HSEsol run on ScIn2BN4 (space group #8) finished: calculated smallest direct gap = 1.524 eV
GLLB-SC run on ordered AlSb0.75P0.25 (space group #215), +3% [111] uniaxial strain finished: calculated smallest direct gap = 1.536 eV
GW (G0W0 from PBE) run on In3P2As (space group P3m1) finished: calculated smallest direct gap = 0.603 eV
hybrid DFT (HSE06) run on Al2LuLaO6 (space group #155) finished: calculated smallest direct gap = 6.645 eV
HSE06@PBE run on ordered ZnS0.5Se0.5 (space group #156), -0.5% [0001] uniaxial strain finished: calculated smallest direct gap = 2.526 eV
DFT (r2SCAN) run on Al2S3 (space group #9) finished: calculated smallest direct gap = 3.565 eV; vs expt.: Al2S3 (α, P61): band gap = 4.1 eV (300 K)
DFT (PBEsol) run on GeSi2O6 (space group #21), -2.25% [001] uniaxial strain finished: calculated smallest direct gap = 4.720 eV
GFN1-xTB (tight binding) run on AlB3N4 (space group #44), pressurized to 3 GPa (remark: doubtful: it relaxed to a cell whose proportions differ from the given one's by over 8%) finished: calculated smallest direct gap = 1.572 eV
SCAN run on willemite-II Si3N4 (space group I-43d), -1.5% biaxial strain in the (111) plane finished: calculated smallest direct gap = 4.887 eV; vs expt.: unstrained Si3N4 (cubic spinel, Fd-3m): band gap = 4.8 eV (powder, soft X-ray absorption and emission spectroscopy)
HSE06@PBE run on MoSe2, 2D sheet, ε_biax = +2% in plane finished: calculated smallest direct gap = 1.671 eV
HSE06@PBE run on CaI2 (space group #58), +0.8% [010] uniaxial strain finished: calculated smallest direct gap = 4.600 eV
HSEsol run on AlGaIn2O6 (space group #146) finished: calculated smallest direct gap = 3.486 eV
HSEsol run on Al2ScN3 (space group #8) finished: calculated smallest direct gap = 4.763 eV
HSE06@PBE run on ordered Cd0.5Zn0.5S (space group #156), pressurized to 6 GPa finished: calculated smallest direct gap = 2.633 eV
PBE+D3 run on ordered Mg0.5Hg0.5S (space group #160), -0.8% [11-20] uniaxial strain finished: calculated smallest direct gap = 0.912 eV
RPBE run on alpha-Ga2O3, cell parameters taken from V2O3 finished: calculated smallest direct gap = 3.095 eV; vs expt.: unstrained Ga2O3 (corundum, R-3c): smallest direct gap = 5.32 eV
WC run on alumotantite (TaAlO4) finished: calculated smallest direct gap = 3.360 eV
HSE06@PBE run on Al3B5N8 (space group Pmm2), at 4 GPa finished: calculated smallest direct gap = 3.990 eV
DFT (LDA) run on ordered Si0.5Ge0.5 (space group #51) finished: calculated smallest direct gap = 0.538 eV
HSE03 run on NbInSr2O6 (space group #123) finished: calculated smallest direct gap = 2.929 eV
HSE06@PBE run on NbBiLi2O6 (space group #146), uniaxial [0001] strain of +1.5%, laterally clamped finished: calculated smallest direct gap = 3.171 eV
HSE06@PBE run on ordered Al0.75Ga0.25P (space group #8), +1.2% [010] uniaxial strain finished: calculated smallest direct gap = 2.382 eV
DFT (LDA) run on PHF2 (space group P212121), at 6 GPa finished: calculated smallest direct gap = 2.151 eV
DFT (r2SCAN) run on anatase HfO2 (space group #141) finished: calculated smallest direct gap = 5.322 eV; vs expt.: HfO2 (phase not stated): smallest direct gap = 5.9 eV